Computed values

B2Bi2CaO7 in Pnma by DD-RSH-CAM with spin-orbit coupling => calculated VBM–CBM gap 4.87 eV
RbZn3GaS5 in P2221 by HSE06 => calculated VBM–CBM gap 2.76 eV
MnO4Ti in Cmmm by r²SCANh => calculated VBM–CBM gap 1.59 eV
CaHgTe2 in C2/m by DD-r²SCANH with spin-orbit coupling => calculated VBM–CBM gap 1.83 eV
AlAsO20Si2Y8 in P1 by HSE06 => calculated VBM–CBM gap 5.68 eV
AsCd2Se2Y in P-3m1 by r²SCANh => calculated VBM–CBM gap 0.79 eV
Ba7Ca8O16Sn in Pmc2_1 by r²SCAN0 => calculated VBM–CBM gap 4.14 eV
Hg5Li10PbSn4Te20 in I222 by HSE06 => calculated VBM–CBM gap 1.02 eV
CaHgSe2 in Pnnm by HSE06 => calculated VBM–CBM gap 2.77 eV
GeI4Sn in P2/m by DD-r²SCANH with spin-orbit coupling => calculated VBM–CBM gap 2.62 eV
Nb3O20V7 in Cm by r2SCAN => calculated VBM–CBM gap 0.00 eV
CrO3Rh in Pna2_1 by HSE06 => calculated VBM–CBM gap 3.14 eV
Cu2GeS2Se2Zn in Pmn2_1 by HSE06 => calculated VBM–CBM gap 1.45 eV; vs experimental value: Cu2GeS2Se2Zn (alloy, I-4): band gap 1.69 eV (film, external quantum efficiency edge)
NV3Zr3 in Fd-3m by r2SCAN => calculated VBM–CBM gap 0.00 eV
Ba21F12OS8Se6 in P-31m by HSE06 => calculated VBM–CBM gap 3.04 eV
RuSeTe in P2_13 by G0W0 with spin-orbit coupling => calculated VBM–CBM gap 0.51 eV